First-principles data

In2TeS, sheet
functional: GGA-PBE
remark: doubtful
ionization energy: 5.57 eV

LiZnN, (110) film, about 10 Å thick, with In for the outermost Li
functional: rSCAN
ionization energy: 4.38 eV

TiO2, (001) film, about 14 Å thick, with S for the outermost O
functional: HSE
ionization energy: 7.87 eV

(001) MoIn$_{2}$O$_{6}$ surface (space group P4$_{2}$/mnm, #136), 19.3 Å thick film
functional: GGA-PBEsol
ionization energy: 4.52 eV

InSe, sheet
functional: revPBE
ionization energy: 5.86 eV

alpha-SnO, atomically thin sheet, 2 layers thick
functional: LDA
ionization energy: 4.77 eV
measured: SnO (P4/nmm): ionisation energy = 4.65 eV (film, p-type, measured in air, photoelectron spectroscopy in air)

Sb$_{4}$Se$_{3}$S$_{3}$ (space group Pmn2$_{1}$, #31), atomically thin sheet, 2 layers thick
functional: HSE06@PBE
ionization energy: 5.48 eV

(11$\bar{2}$0) CdMgAsCl surface (space group P3m1, #156), 8.8 Å thick film
functional: r²SCAN
remark: doubtful: the cells may differ in a second way, such as a distortion that only some of them made, so their differences needn't come from the stated change
ionization energy: 5.58 eV

(110) zinc-blende CdS surface, 12.6 Å thick film
functional: HSE06@PBE
ionization energy: 6.67 eV
measured: CdS (phase not stated): ionisation energy = 6.7 eV (single crystal, (110) face, 1x1 surface)

(110) AlLiH$_{4}$ surface (space group P$\bar{4}$3m, #215), 14.2 Å thick film
functional: GGA-PBEsol
ionization energy: 6.73 eV

(11$\bar{2}$0) Ga$_{2}$PAs surface (space group P3m1, #156), 3.9 Å thick film
functional: revPBE
ionization energy: 5.44 eV

(100) trirutile-type Bi$_{2}$MgO$_{6}$ surface, 7.3 Å thick film
functional: r²SCAN
ionization energy: 8.19 eV

(010) AlGa$_{2}$AsSb$_{2}$ surface (space group Imm2, #44), 4.3 Å thick film
functional: PBE+D3(BJ)
ionization energy: 4.91 eV

K2PdC2 (space group P-3m1), (11-20) surface, 10.4 Å film
functional: GGA-PBE
ionization energy: 2.63 eV

(001) B1 PbSe surface, 15.3 Å thick film
functional: GGA-PBEsol
ionization energy: 4.44 eV

(11$\bar{2}$0) Al$_{2}$InN$_{2}$As surface (space group P3m1, #156), 3.5 Å thick film
functional: GGA-PBEsol
ionization energy: 5.59 eV

GaS (space group R$\bar{3}$m, #166), atomically thin sheet, 2 layers thick
functional: HSE06@PBE
ionization energy: 6.41 eV
measured: GaS (P63/mmc): ionisation energy = 6.5 eV (ultraviolet photoemission in ultrahigh vacuum)

(110) Pb$_{5}$S$_{4}$Se surface (space group I4/mmm, #139), 11.8 Å thick film
functional: LDA
ionization energy: 4.55 eV

W2S3Se (space group P2/m), sheet, 1 layer
functional: LDA
remark: doubtful
ionization energy: 5.58 eV

Sn$_{2}$SSe (space group P2$_{1}$/m, #11), atomically thin sheet, number of layers: 1
functional: LAK
ionization energy: 4.38 eV

CrOCl, Sn replacing Cr in a sheet, substituted fraction x = 1/8
functional: PBE+U
remark: doubtful
ionization energy: 5.47 eV

ZnSiN2 (space group P3m1), (11-20) surface, 7.7 Å film
functional: RPBE
ionization energy: 4.91 eV

InCl (space group Cmcm), (001) surface, 9.0 Å film
functional: r²SCAN
ionization energy: 5.40 eV

(010) orthorhombic GaLiS$_{2}$ surface, 11.8 Å thick film
functional: PBE0@PBE
ionization energy: 7.52 eV